DFT results

Formula & Space group & System & measured & Method & Remark & Result \\
\hline
ThPdAl & P-62m & - & - & r2SCAN & - & E_form -0.83 eV atom⁻¹ \\
Li3Cu6Al & P21/m & - & - & PBEsol & - & E_form -0.06 eV atom⁻¹ \\
In2SbAs & P-4m2 & - & InAs0.50Sb0.50 (alloy, zinc blende, F-43m): band gap 0.11 eV (film, 5 K, magneto-infrared transmission) & HSE06 & - & calculated bandgap 0.12 eV \\
ScSe2S & Cmcm & - & - & r²SCAN+rVV10 & - & mean atomic volume 20.1 A^3/atom \\
TlMn4S8 & R-3m & - & - & r2SCAN & - & calculated bandgap 0.00 eV \\
CuIn2S3I & Cm & (010) surface & - & r2SCAN & - & ionization potential 5.47 eV \\
TlAsO2 & Pbcm & - & - & HSE06 & - & calculated min. direct gap 3.22 eV \\
La4Rh3 & I-43d & - & - & r²SCAN+rVV10 & - & modulus of rigidity 19 GPa; E-modulus 52 GPa \\
Ca3ZnMnO6 & R-3c & (21-31) surface & - & r2SCAN & - & surface formation energy 1.38 J/m^2 \\
Mo5B3 & I4/mcm & point defect Zn_i & - & r2SCAN & with one B atom pushed out of its site & insertion voltage V_ins (one Zn atom added) -1.58 V; lattice volume expansion due to a single zinc interstitial 15.6 Å^3 \\
K3Ta(O2)4 & I-42m & - & - & G0W0@r²SCAN & - & calculated G₀W₀ gap 6.82 eV \\
IrSbTe & P213 & - & - & HSE06 & - & calculated bandgap 1.23 eV \\